C7Si6Sn (space group R3m) (-2% (0001) biaxial strain) was studied in PET-OMat-S (machine-learned potential), where its volume equals 10.9 Å³/atom.
ordered W0.75Mo0.25O3 (space group Pmm2) was studied in r2SCAN, where its volume equals 14.0 Å³/atom.
Within PBE, Ga2PAs (space group P3m1) is found to have a volume of 22.3 Å³/atom.
Ge2Sb2Se2Te3 (space group Cm) (+1.5% uniaxial deformation along [100]) was studied in PBEsol, where its volume equals 28.7 Å³/atom.
Within rVV10, GeSb2SeTe3 (space group R3m) (-1.5% (0001) biaxial strain) is found to have a volume of 30.9 Å³/atom.
Within PBE, AlGaO3 (space group Cm) (-0.8% (001) biaxial strain) is found to have a volume of 10.2 Å³/atom.
K2CoNiO3 (space group C2/c) was studied in PBE+U, where its volume equals 15.2 Å³/atom.
Experimentally, unstrained InN (P63mc) has a volume of 15.39 Å³/atom (diffraction). Within MACE-MPA-0 (machine-learned potential), wurtzite InN (space group P63mc) (-2.4% biaxial strain in the (11-20) plane) is found to have a volume of 15.7 Å³/atom.
Measurements on LiNbO3 (R3c) find a volume of 10.62 Å³/atom (diffraction). ferroelectric LiNbO3 was studied in PET-MAD-S 1.6 (machine-learned potential), where its volume equals 10.5 Å³/atom.
HfTa2C3 (space group Immm) (+2.25% biaxial strain in the (001) plane) was studied in optB88-vdW, where its volume equals 11.9 Å³/atom.
NbSi3V4 (space group I4/mcm) was studied in PBEsol, where its volume equals 13.4 Å³/atom.
Within SCAN, La2LuO6Y (space group P3m1) is found to have a volume of 14.7 Å³/atom.
Sn4GeSi7 (space group Cm) (+1% uniaxial strain along [010]) was studied in PBEsol, where its volume equals 24.8 Å³/atom.
GeHgSe2 (space group Pmn21) (+2.4% (001) biaxial strain) was studied in SCAN (remark: doubtful: it relaxed to a cell whose proportions differ from the given one's by over 8%), where its volume equals 26.1 Å³/atom.
Within PBEsol, C3GeO8 (space group C2) (+3% uniaxial deformation along [100]) is found to have a volume of 9.0 Å³/atom.
Within PET-OMat-S (machine-learned potential), CoF4Zn (space group Cmmm) is found to have a volume of 12.2 Å³/atom.
Within PET-MAD-S 1.6 (machine-learned potential), Ga2Sr (space group P6/mmm) (-4.5% uniaxial deformation along [1-100]) is found to have a volume of 24.7 Å³/atom.
In experiments on Bi2Pd (I4/mmm), the volume is 24.46 Å³/atom (diffraction). beta-Bi2Pd was studied in PET-OMat-S (machine-learned potential), where its volume equals 25.7 Å³/atom.
CdMnTe2 (space group R3m) was studied in LDA (remark: not the ground state), where its volume equals 31.4 Å³/atom.
Within PET-OMat-S (machine-learned potential), Co3PdSi4 (space group R3) is found to have a volume of 11.7 Å³/atom.
Within PBEsol, O10Ti5V (space group Amm2) (+2% (001) biaxial strain) is found to have a volume of 11.4 Å³/atom.
Measurements on unstrained NiS (R3m) find a volume of 14.02 Å³/atom (diffraction). NiS (space group Fm-3m) (+1% biaxial strain in the (001) plane) was studied in BLYP, where its volume equals 14.5 Å³/atom.
Within LDA, Ag2Li (space group P2/m) is found to have a volume of 15.0 Å³/atom.
Within MACE-MPA-0 (machine-learned potential), LaGeSn (space group I-4m2) is found to have a volume of 27.6 Å³/atom.